DFT results

compound  space group  case  method  remark  result  observed
tetragonal GaFe6Si  P4/mmm  point defect In_Ga, 1 out of 4  PBEsol  -  energy of substitution 1.54 eV  -
tetragonal Ir3Nb2Mg(110) surface  P4/mmm  film thickness 4.1 Å  HSE03  doubtful: it includes the strain energy of another functional's geometry  surface energy per unit area 2.16 J m⁻²  -
orthorhombic PbSr2Ge2  Cmmm  point defect Ge_Pb (q = 0), 30-atom cell, μi = μi(pure element)  HSE06  doubtful: it includes the strain energy of another functional's geometry  defect formation enthalpy ΔHf 0.63 eV  -
Pd3In  P63/mmc  (0001) surface, 9.1 Å film  r2SCAN+SOC  doubtful  density of states within about 0.2 eV of the Fermi energy 0.851 states/eV per atom  -
monoclinic Zn2HgSSe2  Cm  -  PBEsol  -  volume per atom 23.3 Å³ per atom  -
monoclinic Pt2RhGe4(010) surface  C2/m  film thickness 8.4 Å  r2SCAN  -  surface energy per unit area 1.31 J m⁻²  -
tetragonal ordered Hf2Ge0.5Si0.5  P4/mcc  point defect Ti_Hf, 1 out of 16  r2SCAN+SOC  -  density of states within about 0.4 eV of the Fermi energy 0.417 states/eV per atom  -
SnPt2Y  -  (10-10)-oriented slab, thickness ≈ 12 Å, Au substituted for the outermost Pt  PBEsol  -  electron work function 3.79 eV  -
tetragonal Ir2MnMo  P4/mmm  -  r2SCAN  doubtful  density of states within about 0.4 eV of the Fermi energy 0.640 states/eV per atom; spin polarisation of the electronic states near the Fermi level -9.72 %; maximum spin magnetic moment on a single atom 2.737 μ_B  -
titanium dioxide-II(110) surface  -  film thickness 10.5 Å  vdW-DF3-opt1  -  ionization energy 7.45 eV  TiO2 (P42/mnm): ionisation energy = 8 eV ((110) face)
Heusler GaFe2Ti(110) surface  -  film thickness 4.1 Å  LDA  -  surface energy per unit area 2.46 J m⁻²  -
tetragonal Sc8GeAs5  I-4  point defect Y_Sc (site 2 of 2), 1 out of 16  PBEsol  -  energy of substitution 0.09 eV  -
orthorhombic AgScBaS2Se(110) surface  Cmcm  film thickness 7.7 Å  HSE06  -  ionization energy 5.07 eV  -
orthorhombic Ni6PdPt  Pmm2  -  r2SCAN  -  volume per atom 11.8 Å³ per atom  -
orthorhombic SrSbO2Cl  Cmcm  point defect V_Sb (q = 0), 30-atom supercell  LAK  -  calculated max. energy gap near EF 2.702 eV; calculated highest occupied to lowest unoccupied eigenvalue gap 0.000 eV  -
tetragonal Mo8Nb  I4/mmm  -  r2SCAN  -  density of states within about 0.4 eV of the Fermi energy 0.539 states/eV per atom  -
tetragonal HfYGe  P4/nmm  point defect V_Y (q = 0), 24-atom cell, μi = μi(pure element)  PET-OMat-S (machine-learned potential)  -  defect formation enthalpy ΔHf 3.23 eV  -
Au2CuSn  R3m  Pt substituting for Au (10-fold site), 1 in 16  HSE06  -  density of states within about 0.4 eV of the Fermi energy 0.261 states/eV per atom  -
rhombohedral Y8C3NSe4  R-3m  point defect Te_Se (site 1 of 2), 1 out of 8  LDA  -  density of states within about 0.4 eV of the Fermi energy 0.180 states/eV per atom  -
ZrTiO4  I41md  (110) surface, 7.1 Å film  MACE-MPA-0 (machine-learned potential)  -  surface energy per unit area 0.79 J m⁻²  -
orthorhombic cadmium titanate (CdTiO3)  Pmc21  -  PBEsol  -  calculated max. energy gap near EF 2.431 eV; calculated highest occupied to lowest unoccupied eigenvalue gap 2.431 eV  CdTiO3 (phase not stated): band gap = 2.8 eV
tetragonal Co2RhFe3(110) surface  P4/mmm  film thickness 6.0 Å  HISS  doubtful  electron work function 4.81 eV  -
monoclinic GaAgOS(001) surface  P21/c  film thickness 8.7 Å  PBEsol  -  surface energy per unit area 0.49 J m⁻²  -
hexagonal GaTa3C2  P63/mmc  point defect V_Ta (q = 0) (3-fold site), 48-atom supercell  r2SCAN  -  density of states within about 0.4 eV of the Fermi energy 0.251 states/eV per atom  -